Calculated properties

crystal; space group; case; method; volume [Å³ per atom]; experimental value
Ga3Al2P5; R3m; -; LDA; 19.8; -
defect chalcopyrite mercury gallium selenide; -; under biaxial strain of -3% in the (110) plane; PET-MAD-S 1.6 (machine-learned potential); 25.2; -
GeSn3; No. 12; under an applied pressure of 2 GPa; LDA; 29.0; -
MgZn6O7; No. 44; -; PBE; 12.4; -
Sn4S7Te; No. 160; -; LDA; 23.7; -
Ge3SiC2; P3m1; at 0.5 GPa; rVV10; 16.0; -
KLaTi2O6; Amm2; -0.5% biaxial strain in the (001) plane; PBEsol; 11.7; -
K2CaNI; No. 123; -; PET-MAD-S 1.6 (machine-learned potential); 30.2; -
BeMg3O4; P3m1; -; MACE-MPA-0+D3(BJ) (machine-learned potential); 10.8; -
TiVO4; I-4m2; +1.2% biaxial strain in the (001) plane; PET-OMat-S (machine-learned potential); 11.7; -
InGaAsSb; No. 160; -; PBEsol; 28.6; -
K3AgO2; No. 224; under an applied pressure of 4 GPa; r2SCAN; 18.2; K3AgO2 (P212121) at ambient pressure: volume = 21.24 Å³/atom (diffraction)
rhombohedral BiFeO3; R3c; at 10 GPa; PBE; 11.7; BiFeO3 (R3c) at ambient pressure: volume = 12.48 Å³/atom (diffraction)
ZrSiC2; No. 186; -; PBE; 13.5; -
GeSnN2; No. 166; under an applied pressure of 2.5 GPa; r2SCAN; 12.7; -
Pb2FeO3F; P4/nmm; -; PBE+U; 15.0; -